Calculated properties

NiPd2Fe (P4/mmm), under biaxial strain of -1% in the (001) plane by optB88-vdW+SOC → density of states within about 0.2 eV of the Fermi level 0.914 states/eV per atom, largest spin moment on one atom 3.079 μB, largest orbital moment on one atom, in size 0.071 μB
ordered LaScHf0.5Zr0.5Pt2 (C222), strained +6.75% in shear between [100] and [001] by LDA → density of states within about 0.2 eV of the Fermi level 0.916 states/eV per atom
Ti2Mo (C2/m) by r2SCAN → density of states within about 0.2 eV of the Fermi level 1.069 states/eV per atom
Rh4Cu2In2BC (I4/mmm) by WC → density of states within about 0.2 eV of the Fermi level 0.346 states/eV per atom
UAu2 (P6/mmm) by HSE06 (remark: not the ground state; doubtful: it relaxed to a cell whose proportions differ from the given one's by over 8%) → density of states within about 0.2 eV of the Fermi level 0.444 states/eV per atom, spin polarisation near the Fermi level -6.03 %, largest spin moment on one atom 2.208 μB [lab value: ordered moment 1 μB (for U, 2 K, magnetometry and neutron diffraction)]
LaTiP2 (R-3m) by PBEsol+SOC → density of states within about 0.2 eV of the Fermi level 0.572 states/eV per atom
HfNiGe (P4/nmm), using the TaNiGe cell parameters by r2SCAN → density of states within about 0.2 eV of the Fermi level 0.472 states/eV per atom
yttrium dicarbide (C2/m) by BLYP → density of states within about 0.2 eV of the Fermi level 0.112 states/eV per atom
PbCuPt2O6 (Cmmm) by mTASK → density of states within about 0.2 eV of the Fermi level 0.341 states/eV per atom, spin polarisation near the Fermi level -43.87 %, largest spin moment on one atom 0.428 μB
CrSi (P213), -4.5% uniaxial strain along [110] by HSE06 → density of states within about 0.2 eV of the Fermi level 0.414 states/eV per atom
MnP-type tungsten monophosphide (Pnma), +1.5% strain along the [010] axis, no transverse cell relaxation by PBEsol → density of states within about 0.2 eV of the Fermi level 0.402 states/eV per atom, energy relative to the unstrained cell 3.195 meV/atom, uniaxial stress, positive in tension 4.813 GPa
Ca3RuO6 (C2/m) by PBEsol → density of states within about 0.2 eV of the Fermi level 0.421 states/eV per atom, spin polarisation near the Fermi level 90.47 %, largest spin moment on one atom 1.283 μB